How well do first-principles methods describe UBi2 (P4/nmm)?

Band gap
- calculated, r2SCAN+rVV10: 0.00 eV
- calculated, DFT (r2SCAN): 0.00 eV
- calculated, hybrid DFT (HSE06): 0.00 eV
- expt.: 0 eV (a metal, no gap)

Formation energy
- calculated, r2SCAN+rVV10: -0.271 eV/atom
- calculated, DFT (r2SCAN): -0.295 eV/atom
- expt.: -102 kJ/mol, or -0.354 eV/atom (formation enthalpy, 298 K)
- expt.: -102.5 kJ/mol, or -0.3541 eV/atom (formation enthalpy, 298 K)

Density
- calculated, DFT (r2SCAN): 11.72 g/cm³
- calculated, r2SCAN+rVV10: 11.96 g/cm³
- expt.: 12.38 g/cm³ (tetragonal)

Volume
- calculated, r2SCAN+rVV10: 30.35 Å³/atom
- calculated, DFT (r2SCAN): 30.99 Å³/atom
- expt.: 29.33 Å³/atom (diffraction)